Calculated properties

Within HISS, a (010)-oriented surface of orthorhombic Lu₂S₂Te (space group Immm) (film thickness 7.8 Å) is found to have an EA of 3.1 eV.
Within r2SCAN, Y-site Lu in hexagonal MgYCu (space group P6̄2m) (doped with 5.56% lutetium) is found to have a lattice constant a of 7.474 Å, a c-axis length of 3.952 Å, an average of the 11 shortest interatomic distances from the doping site of 3.148 Å and a lattice volume change on a per-atom basis of -0.276 %.
Hg substituting for Al in Ti2Co4GaAl (space group P4/mmm) (1 in 4) was studied in r²SCAN+rVV10, where its DOS near E_F (about ±0.4 eV) equals 0.456 states/eV per atom, its DOS spin polarization near E_F equals 47.70 %, its M_tot per cell equals 7.378 μB and its maximum atom-resolved spin moment equals 0.825 μB.
Within BEEF-vdW, a neutral Si monovacancy in tetragonal MgNiSi (space group I4/mmm) (30-atom supercell, elemental reference states) (remark: doubtful: it includes the strain energy of another functional's geometry) is found to have a formation energy E_f of 1.4 eV.
Within HSE06, Cd substituting for Ti in MnTiVSe4 (space group P1) (1 in 4) is found to have a calculated maximum bandgap in the neighbourhood of the Fermi energy of 1.222 eV, a calculated occupied-unoccupied gap of 1.222 eV, a M_tot per cell of 0.000 μB and a maximum atom-resolved spin moment of 4.590 μB.
Within r2SCAN, trigonal Fe₂Co₃Ge (space group P3̄m1) is found to have a DOS near E_F (about ±0.4 eV) of 0.309 states/eV per atom, a DOS spin polarization near E_F of -4.78 % and a maximum atom-resolved spin moment of 3.174 μB.
A (100)-oriented surface of orthorhombic Ca₂PtO₄ (space group Pbam) (film thickness 5.7 Å) was studied in PBEsol, where its ionisation energy equals 3.9 eV.
triclinic Mg₂Hg₄Se₅S (space group P1) was studied in r²SCAN+rVV10+SOC, where its enthalpy of mixing ΔH_mix from the Cm end members MgHg₂S₃ and MgHg₂Se₃ equals 3.669 meV/atom.
Within LDA, Al-site In (site 1 of 6) in trigonal RhCu₃Al₆ (space group P3m1) (1-in-18 replacement) is found to have a DOS near E_F (about ±0.4 eV) of 0.201 states/eV per atom.
Within PBEsol, tetragonal BeAg₂SnSe₄ (space group I4̄) is found to have a reciprocal of the direction-averaged inverse hole effective mass of 0.184 m_e, a Hill shear modulus of 18.56 GPa, a Young's modulus (Voigt–Reuss–Hill average) of 50.47 GPa, a C11 of 78.70 GPa and a C12 of 53.57 GPa.
Within r2SCAN, a (112̄0)-oriented surface of trigonal RbScGeBr₆ (space group P312) (film thickness 10.5 Å) is found to have an EA of 3.5 eV.
A (100)-oriented surface of orthorhombic Ni₃Al₂ (space group Fdd2) (film thickness 4.2 Å) was studied in r²SCAN+rVV10, where its DOS near E_F (about ±0.2 eV) equals 0.879 states/eV per atom.
Within PBEsol+DMFT, tetragonal VNi₂Si₃ (space group P4̄m2) is found to have a largest long-lived d-shell local moment in the paramagnetic state of 0.611 μB, a maximum short-time (τ = 0) d-shell moment of 1.987 μB and a m*/m_band of 1.446.
Within HSE06, Hg-site Ge in wurtzite-stannite Cu₂HgSiS₄ (1-in-4 replacement) is found to have a calculated maximum bandgap in the neighbourhood of the Fermi energy of 1.795 eV and a calculated occupied-unoccupied gap of 1.795 eV.
Within PBEsol, tetragonal ZrNbO₄ (space group I4₁md) is found to have a DOS near E_F (about ±0.4 eV) of 0.494 states/eV per atom.
Within r2SCAN, a neutral Sn monovacancy in cubic SnPtGe (space group F4̄3m) (24-atom supercell) is found to have a DOS near E_F (about ±0.4 eV) of 0.333 states/eV per atom.
hexagonal CaZn₂ (space group P6₃/mmc) was studied in r²SCAN+SOC, where its DOS near E_F (about ±0.4 eV) equals 0.421 states/eV per atom.
Within PBEsol, Ag-site Cd in cubic AgAl₇ (space group Fm3̄m) (1-in-4 replacement) is found to have a substitution energy E_sub of 0.4 eV.
orthorhombic HfTiNbSi₆ (space group Imm2) was studied in PBEsol, where its cell volume per atom equals 15 Å^3/atom.
In-site Li in rock-salt InAs (1-in-16 replacement) was studied in PBEsol, where its DOS near E_F (about ±0.4 eV) equals 0.544 states/eV per atom.
tetragonal Cu₂ZnBr₄ (space group P4̄2m) was studied in PBEsol, where its ΔH_f equals -0.6 eV per atom.
monoclinic ordered ScTe₀.₁₂₅Se₀.₈₇₅ (space group C2/m) was studied in r2SCAN, where its average distance between Te and its 6 nearest neighbours equals 2.873 Å and its average distance between Se and its 6 nearest neighbours equals 2.755 Å.
Within HSE06, a (010)-oriented surface of orthorhombic Mg₂CdS₂Se (space group Cmc2₁) (film thickness 10.7 Å) is found to have an ionisation energy of 6.8 eV.
S-site As (site 3 of 8) in rhombohedral NbWS₄ (space group R3m) (1-in-24 replacement) was studied in r²SCAN+D3(BJ), where its substitution energy E_sub equals 2.4 eV.
Within optB86b-vdW, W substituting for I (site 2 of 4) in NaAuI4O12 (space group P1) (1 in 8) (remark: doubtful: it includes the strain energy of another functional's geometry) is found to have a substitution energy E_sub of -4.6 eV.
Within HSEsol, a (110)-oriented surface of orthorhombic Mg₂ZnO₃ (space group Cmc2₁) (film thickness 9.8 Å) is found to have an EA of 2.9 eV.
Zn-site Re in monoclinic ZnMoO₄ (space group P2/c) (1-in-4 replacement) was studied in DSH (remark: doubtful), where its calculated maximum bandgap in the neighbourhood of the Fermi energy equals 1.816 eV. Experimentally, undoped ZnMoO4 (P2/c) has a band gap of 3.17 eV (powder, diffuse reflectance).
Within r²SCAN+rVV10, the (11-20) surface of ZrNiGe (space group P63mc) (6.1 Å film) is found to have a DOS near E_F (about ±0.2 eV) of 1.054 states/eV per atom.
Within PBEsol, CsKNaP (space group P-3m1) is found to have a Hill shear modulus of 7.48 GPa, a Young's modulus (Voigt–Reuss–Hill average) of 18.12 GPa, a C11 of 33.20 GPa, a C12 of 11.03 GPa and a C13 of 7.85 GPa.
Within PBEsol, monoclinic SrIrO₄ (space group C2/c) is found to have a DOS near E_F (about ±0.4 eV) of 0.729 states/eV per atom.
Within r2SCAN, Si-site Rh in cubic Bi₄Si₃O₁₂ (space group I4̄3d) (1-in-6 replacement) is found to have a calculated maximum bandgap in the neighbourhood of the Fermi energy of 1.403 eV and a calculated occupied-unoccupied gap of 1.056 eV. As measured, undoped Bi4Si3O12 (I-43d) has an optical gap of 4.35 eV (single crystal, transmission cut-off wavelength).
monoclinic ordered HfMo₀.₅W₀.₅O₅ (space group Pm) was studied in SCAN, where its ΔH_f equals -2.8 eV per atom.